Simulation summary

When Sc2S2Se (Immm) (-1% uniaxial strain along [001]) is calculated with LDA, the atomic volume is 21.2 Å³/atom.
When tetragonal NbVW2 (#123) is calculated with HSE06, the bulk elastic modulus is 259 GPa.
When hexagonal LiO (P63/mmc) (+4.5% shear strain between [0001] and [11-20]) is calculated with LDA (remark: without LO-TO splitting), the top zone-centre optical mode is 851 1/cm. Experimentally, unstrained LiO (P63/mmc) has a highest zone-centre phonon of 790 cm⁻¹ (powder, Raman).
When tetragonal MgZnSn2As4 (#82) is calculated with rev-vdW-DF2, the atomic volume is 27.0 Å³/atom.
When B3 beryllium selenide (ε_biax = +3% in the (001) plane) is calculated with HSE06, the calculated minimum direct band gap is 4.912 eV. Experimentally, unstrained BeSe (zincblende, F-43m) has a smallest direct gap of 5.5 eV (direct gap at zone centre).
We ran BEEF-vdW on monoclinic Sr2CaPbTe4 (#10) (remark: without LO-TO splitting) and found that its top zone-centre optical mode is 168 1/cm.
When trigonal Cd2Al2S2Se3 (#164) is calculated with rVV10, the directionally averaged hole effective mass (harmonic mean) is 0.378 mₑ, the G_VRH is 19.30 GPa, the Hill-averaged Young's modulus is 50.14 GPa, the elastic stiffness c11 is 86.99 GPa and the elastic stiffness c12 is 35.87 GPa.
When trigonal InSiTe3 (#162) is calculated with rVV10, the atomic volume is 32.2 Å³/atom.
We ran PBEsol on Rb3LuBr6 (R-3) (remark: doubtful) and found that its directionally averaged hole effective mass (harmonic mean) is 1.190 mₑ.
When WRu4Al3 (P4/mmm) is calculated with PBEsol, the electronic density of states near the Fermi level (within about 0.2 eV) is 0.337 states/eV per atom, the G_VRH is 128.3 GPa, the Hill-averaged Young's modulus is 328.9 GPa, the elastic stiffness c11 is 429.6 GPa, the elastic stiffness c12 is 163.6 GPa and the elastic stiffness c13 is 161.2 GPa.
When tetragonal Hf2MoPt (#123) is calculated with PBEsol, the heat of formation is -0.63 eV per atom.
We ran HSE06 on monoclinic NaTl4Br3I2 (#12) and found that its bulk elastic modulus is 13 GPa.
We ran rev-vdW-DF2 on hexagonal lead monotelluride (PbTe) (#194) (+2.4% biaxial (11-20) strain at constant perpendicular cell length) and found that its elastic strain energy is 11.65 meV/atom and its mean biaxial stress (tension positive) is 2.020 GPa.
We ran rVV10 on tetragonal sodium aluminum iodide (NaAlI4) (#82) and found that its calculated minimum direct band gap is 3.620 eV.
We ran PBEsol on rhombohedral KSbTe2 (#160) (remark: doubtful) and found that its static relative permittivity is 35.5.
When orthorhombic In3GaAs2Bi2 (#25) is calculated with AM05 (remark: doubtful: it includes the strain energy of another functional's geometry), the heat of formation is -0.04 eV per atom.
We ran SCAN on tetragonal TaIr2Cu (#123) (lattice fixed to that of TaCo2Cu) and found that its calculated E_gap is 0.00 eV.
We ran PBEsol on trigonal CoCuSn2 (#164) and found that its atomic volume is 17.3 Å³/atom.
We ran PBEsol on trigonal GaAl5PAs5 (#156) (+2.4% biaxial (0001) strain at constant perpendicular cell length) and found that its elastic strain energy is 14.03 meV/atom and its mean biaxial stress (tension positive) is 3.970 GPa.
When rhombohedral BaHfTe3 (#167) is calculated with MACE-MPA-0 (machine-learned potential), the elastic stiffness c44 is 10.47 GPa, the Poisson's ratio (Hill) is 0.365, the longitudinal wave velocity of the polycrystalline aggregate is 3.114 km s⁻¹, the isotropic aggregate V_S is 1.437 km s⁻¹ and the Θ_D (elastic) is 147.4 K.
When Mo2WAl (Fm-3m) is calculated with r²SCAN (remark: doubtful: two programs disagree under PBEsol), the electron-phonon coupling parameter is 0.541.
When triclinic Cs2RbK3TeS2Se3 (#1) is calculated with HSE06, the calculated E_gap is 1.87 eV.
We ran SevenNet-l3i5 (machine-learned potential) on orthorhombic Sc4Sb3Se (#25) and found that its heat of formation is -1.15 eV per atom.
We ran optB88-vdW on tetragonal LaPdZnGe2 (#119) (remark: without LO-TO splitting) and found that its top zone-centre optical mode is 213 1/cm.